| Formula | Space group | System | lab value | Functional | Result |
|---|---|---|---|---|---|
| spinel CoCr₂O₄ | Fd-3m | - | volume = 10.34 Å³/atom (diffraction) | r²SCAN+U | volume per atom 10 Å3/atom |
| GaMo4Se4S4 | F-43m | (511) surface | - | r2SCAN | surface energy 0.6 J/m2 |